First-principles data

Compound  Space group  System  observed  Method  Remark  Result
ordered Pb2CdSe1.5S1.5  C2, no. 5  -  -  DFT-r2SCAN  -  D_calc 7.405 g/cc; mean NN distance 2.852 Å; unit-cell edge length a 7.286 Å; length of lattice vector b 12.54 Å; unit cell dimension c 7.285 Å; conventional unit-cell parameter β 110.8 deg
InGa3As2P2  Amm2  -  -  DFT-HSE06  doubtful: it includes the strain energy of another functional's geometry  ΔE_f -0.42 eV atom⁻¹
MoPd4  R-3m  -0.75% biaxial strain in the (0001) plane  -  MEAM (force field)  without LO-TO splitting  ω_max(Γ) 260 cm⁻¹
Cd4SnSe5  I4/mmm  -2% uniaxial strain along [110]  -  HISS  -  calculated electronic band gap 0.00 eV
beta-Sn  I41/amd  -1.5% uniaxial strain along [110]  unstrained Sn (I41/amd): band gap = 0 eV (a metal, no gap)  DFT-PBEsol  -  calculated electronic band gap 0.00 eV
WPdPt  Cmcm  -  -  DFT-PBEsol  -  density of states within about 0.2 eV of the Fermi energy 0.615 states/eV per atom; G_H 123.3 GPa; aggregate Young's modulus Y (VRH) 325.3 GPa; ν_VRH 0.318; longitudinal sound speed in the polycrystalline material 5.045 km s⁻¹; shear sound speed (polycrystalline) 2.604 km s⁻¹
Ba4SiP  P4/mmm  -  -  r2SCAN+SOC  -  density of states within about 0.2 eV of the Fermi energy 0.636 states/eV per atom
AlLiCs2Cl6  Fm-3m, no. 225  +0.75% isotropic strain within the (111) plane  -  DFT-HSE06  -  mean atomic volume 26.5 Å^3/atom
Ga3P2As  P3m1, no. 156  +3% isotropic strain within the (0001) plane  -  r2SCAN-L  -  mean atomic volume 22.1 Å^3/atom
Zr2HfGeO8  Cmm2, no. 35  -  -  DFT (LDA)  -  calculated electronic band gap 2.28 eV
ordered Cd0.5Zn0.5SiP2  I-4, no. 82  -  -  r2SCAN+SOC  -  ΔE_f -0.33 eV atom⁻¹
corundum-type V2O3  R-3c  +1.6% uniaxial strain along [0001]  -  DFT-PBEsol  -  net magnetic moment μ 0.44 μ_B/atom
NbAg2AsO6  P-1, no. 2  -  -  DFT-PBEsol  -  hole conductivity effective mass (directional harmonic mean) 2.496 m₀; G_H 20.95 GPa; aggregate Young's modulus Y (VRH) 56.54 GPa; ν_VRH 0.350; longitudinal sound speed in the polycrystalline material 4.035 km s⁻¹
NaAgCdSiTe4  I-4  -  -  DFT-r2SCAN  doubtful  hole conductivity effective mass (directional harmonic mean) 0.523 m₀
Sn2Pt2Ba  I4/mmm, no. 139  -  -  DFT-HSE06  without LO-TO splitting  ω_max(Γ) 173 cm⁻¹
B-V2O5  -  -  V2O5 (Pmmn): electronic permittivity = 4, refractive index = 2.42  r2SCAN+D3(BJ)  -  average high-frequency dielectric constant 7.941; static refractive index n(0) averaged over directions 2.818